Compound  Symmetry  Case  Functional  Remark  Result  measured
InGaAs2  P1  -  PBE  -  theoretical density 5.222 g/cm^3; average nearest-neighbour interatomic distance 2.537 angstrom; a-axis length 5.972 angstrom; unit-cell parameter b 7.309 angstrom; length of lattice vector c 8.438 angstrom  -
ordered Sc₀.₅In₀.₅N  P3m1  +0.75% (0001) biaxial strain  GW (G0W0@PBE)  -  calculated energy band gap 2.10 eV  -
NbCo₂Al  P4/mmm  -  PBEsol  -  frequency of the lowest Γ-point optical mode (negative values denote imaginary frequencies) 127.2 1/cm  -
ordered Hg₀.₅Zn₀.₅Se  P3m1  -  SCAN  -  calculated energy band gap 0.00 eV  -
RuFe2Pd  P4/mmm  -  PBEsol  not the ground state  density of states within about 0.2 eV of the Fermi energy 1.540 states/eV per atom; spin polarization near the Fermi level -28.64 %; largest atomic spin magnetic moment 2.992 μ_B  -
ordered Sn₀.₅Si₀.₅O₂  P2  -  rigid-ion Morse (force field)  without LO-TO splitting  highest Γ-point phonon frequency 994 1/cm  -
Zn4AlVO8  P2/m  -  RPBE  -  calculated energy band gap 0.81 eV  -
InGa₄AlAs₆  P3m1  -0.5% uniaxial strain parallel to [0001]  HSE06@PBE  -  calculated energy band gap 1.03 eV  -
Ba4InNbO8  C2/m  +3% biaxial strain in the (100) plane, other dimensions held  r²SCAN  -  average nearest-neighbour interatomic distance 2.249 angstrom; minimum distance from In to its nearest neighbors 2.134 angstrom; maximum first-shell In–neighbour separation r_max 2.319 angstrom  -
BiSbTe₃  R3m  -0.75% uniaxial strain parallel to [11̄00]  PBE+D3(BJ)  doubtful: the gap is so narrow that the bands may be crossed or inverted  calculated Eg^dir 0.087 eV  -
cubic PTO  Pm3̄m  under an applied pressure of 12 GPa  PBEsol  -  mh* (harmonic average over directions) 0.389 m_e  -
InGaP2  Pmn21  -  HSE06@PBE  -  calculated energy band gap 1.72 eV  Ga0.5In0.5P (alloy, F-43m): band gap = 1.9 eV (298 K, direct, random alloy (disordered Ga/In))
Pb₃CdTe₄  Imma  -0.8% (100) biaxial strain  r²SCAN  -  calculated Eg^dir 1.013 eV  -
YTaCu₂Si₄  P4mm  -  optB88-vdW  -  E_f -0.28 eV/atom  -
Mg₆CdZnSe₈  Cmmm  -  revPBE+D3  doubtful  mh* (harmonic average over directions) 0.490 m_e  -
PtSSe  -  sheet  BLYP  -  calculated energy band gap 1.48 eV  -
MgY₂Ge₂  P4/mbm  -  PBE  -  E_f -0.80 eV/atom  -
Ru₅Si₃  Pbam  -  PET-OMat-S (machine-learned potential)  -  volume per atom 13.1 Å3/atom  -
alpha-gallium  -  -  r²SCAN  without LO-TO splitting  highest Γ-point phonon frequency 245 1/cm  highest zone-centre phonon = 246 cm⁻¹ (Raman scattering)
ordered CdSe₀.₅Te₀.₅  P4̄m2  -  PBEsol  -  volume per atom 31.1 Å3/atom  -
trigonal Se  P3221  -  r2SCAN+D3(BJ)  -  volume per atom 27.0 Å3/atom  volume = 27.10 Å³/atom (diffraction)
GeBiSb₃S₇  P3m1  -  rev-vdW-DF2  -  mh* (harmonic average over directions) 0.376 m_e  -
bismuth ferrite  R3c  -1.5% (0001) biaxial strain  LDA  not the ground state  calculated energy band gap 0.00 eV  -
SrNi₂Ge₂  I4/mmm  -  PBE  -  E_f -0.51 eV/atom  -
Hg2SSe  Cc  -  PET-OMat-S+D3(BJ) (machine-learned potential)  -  transverse sound velocity vt of the polycrystalline aggregate 1.296 km/s; Debye temperature from elastic wave velocities 143.9 K  -
L12 PdCu₃  -  -  EAM (force field)  -  volume per atom 12.7 Å3/atom  volume = 12.56 Å³/atom (diffraction)
SrAl₂TiO₆  P3̄m1  -  MACE-MPA-0 (machine-learned potential)  -  volume per atom 11.5 Å3/atom  -
MnFe₃Ni₁₂  P4/mmm  +1.6% biaxial (001) strain at constant perpendicular cell length  PBEsol  -  average nearest-neighbour interatomic distance 2.480 angstrom; minimum distance from Ni to its nearest neighbors 2.466 angstrom; maximum first-shell Ni–neighbour separation r_max 2.519 angstrom  -
tantala  Pmm2  +1.6% biaxial (001) strain at constant perpendicular cell length  LDA  -  average electron effective mass 0.55 m_e  -
ordered GeS₀.₅Te₀.₅  Pm  -1.6% (100) biaxial strain  PBE  -  volume per atom 25.6 Å3/atom  -
Cd2SSe  P3m1  -  PET-OMat-S (machine-learned potential)  without LO-TO splitting  highest Γ-point phonon frequency 247 1/cm  -
L10 NiFe  P4/mmm  Cmmm symmetry prior to relaxation  PET-OMat-S (machine-learned potential)  -  total energy with respect to the CsCl structure type -144.0 meV per atom  -